Calculated properties

Bi2RuAlO6 [R-3] | MACE-MPA-0 (machine-learned potential) | softest optical mode frequency at q = 0 (negative if unstable): 87.32 cm⁻¹
Mn6Mg2CN [P4/mmm] | PBE | ρ_calc: 5.831 g/cm3 | nearest-neighbor distance averaged over all atoms: 2.080 Å | unit-cell parameter a: 3.859 Å | cell length c: 7.729 Å | average nearest-neighbor distance at the 12-coordinate Mg site: 2.730 Å
SnSSe, 2D sheet, uniaxial strain εxx = +2.4%, x ∥ shortest lattice vector | GLLB-SC | average electron effective mass: 0.37 m₀
MoPt2-type VNi2, uniaxial strain ∥ [100]: -1% | r²SCAN | mean atomic volume: 11.1 A^3/atom [observed: unstrained VNi2 (Immm): volume 11.57 Å³/atom (diffraction)]
PbHgSSe [P3m1], at 2 GPa | PBEsol | calculated electronic band gap: 0.22 eV
L12 Pd3Fe | RPBE | N(E) within ~0.2 eV of EF: 0.767 states/eV per atom | average vF: 3.269 10⁵ m/s | spin polarization near EF: -43.27 % | largest single-site spin moment (m_max): 3.496 μB [observed: ordered moment 2.73 μB (AuCu3 type, for Fe, literature value, atomic order possibly incomplete)]
Sr2AlVO6 [P4/mmm] | PBEsol | ΔEf: -2.93 eV/atom
Cd6GaBi [R-3m] | r²SCAN | N(E) within ~0.2 eV of EF: 0.361 states/eV per atom
CuZnO2 [P3m1] | MACE-MPA-0 (machine-learned potential) | ΔEf: -1.03 eV/atom
L10 NiFe [P4/mmm], +3% biaxial strain in (100), no Poisson relaxation | EAM (force field) | softest optical mode frequency at q = 0 (negative if unstable): 166.0 cm⁻¹
GaAl2AsSb2 [Imm2] | PET-OMat-S (machine-learned potential) | arithmetic mean of the Voigt and Reuss shear moduli: 31.04 GPa | VRH Young's modulus: 77.38 GPa | Poisson's ratio (Voigt–Reuss–Hill average): 0.246 | empirical Vickers hardness estimate: 4.687 GPa | isotropic aggregate VP: 4.588 km/s | polycrystalline shear wave velocity: 2.662 km/s
Ba2NbZrO6 [P4/mmm], -3% equibiaxial strain in (100) | PBEsol | DOS at EF: 0.191 states/eV per atom | avg. in-plane stress (+ = tension): -13.10 GPa
In2Ga3Sb5 [R3m] | MACE-MPA-0 (machine-learned potential) | C44: 18.45 GPa | Poisson's ratio (Voigt–Reuss–Hill average): 0.295 | empirical Vickers hardness estimate: 3.237 GPa | isotropic aggregate VP: 3.703 km/s | polycrystalline shear wave velocity: 1.995 km/s | θD^el: 208.2 K
GeSi2 [Cm], uniaxial strain ∥ [100]: +2% | PBEsol | calculated minimum direct band gap: 0.309 eV
GaAlP2 [Pmn21], +3% equibiaxial strain in (001) | PBEsol | strain energy: 14.04 meV/atom | avg. in-plane stress (+ = tension): 3.631 GPa
ZnSe (zinc(II) selenide) [P63/mmc] | PBE+D4 | total energy per atom referenced to the zinc-blende (B3) structure: 256.8 meV/atom
Hf5ZrN6 [P2/m] | PBEsol | N(E) within ~0.4 eV of EF: 0.282 states/eV per atom
TiTaGe2 [Pmm2] | PBE | N(E) within ~0.2 eV of EF: 0.448 states/eV per atom | average vF: 5.716 10⁵ m/s
gamma-TiCu [P4/nmm], at 6 GPa | PET-MAD-S 1.6 (machine-learned potential) (remark: without LO-TO splitting) | highest Γ-point phonon frequency: 322 cm⁻¹
HfNbN2 [P2/m] | PET-MAD-S 1.6 (machine-learned potential) | relative energy vs. C2/m ordering: 65.79 meV/atom
SnGeSe2 [Pmn21], +1.6% biaxial strain in (010), no Poisson relaxation | SCAN | hole conductivity effective mass (directional harmonic mean): 0.256 m₀
Sn4S7Se [P3m1], uniaxial strain ∥ [0001]: +1.5% | PBE+D3(BJ) | average electron effective mass: 0.37 m₀
Ti2Te3 [P-31c], uniaxial strain ∥ [0001]: +0.8% | r²SCAN | mean atomic volume: 25.4 A^3/atom
Sr2HfNbO6 [P4/mmm] | rVV10 | mean atomic volume: 14.0 A^3/atom
Pt4Zn3Ga3 [P2/m] | PET-OMAD-S (machine-learned potential) | mean atomic volume: 16.0 A^3/atom
matlockite (PbFCl) [P4/nmm], P = 4 GPa | GLLB-SC | hole conductivity effective mass (directional harmonic mean): 0.869 m₀
Au6InSn [P4/mmm] | PBEsol | softest optical mode frequency at q = 0 (negative if unstable): 45.71 cm⁻¹
GaAlAsSb [R3m], +0.8% equibiaxial strain in (0001) | PBE (remark: without LO-TO splitting) | highest Γ-point phonon frequency: 309 cm⁻¹
MgI2 (magnesium iodide), 2D sheet | LDA | mean 2D Young's modulus: 29.51 N/m
ZrTiN2 [P4/mmm], +3% uniaxial strain along [001], other dimensions held | PET-MAD-S 1.6 (machine-learned potential) | softest optical mode frequency at q = 0 (negative if unstable): 167.7 cm⁻¹
AlNbO4 (aluminium niobate) [P-4m2], P = 10 GPa | HSE06@PBE | calculated electronic band gap: 4.42 eV
Nb2AsP [Pc], uniaxial strain ∥ [001]: -0.75% | PBEsol | mean atomic volume: 16.3 A^3/atom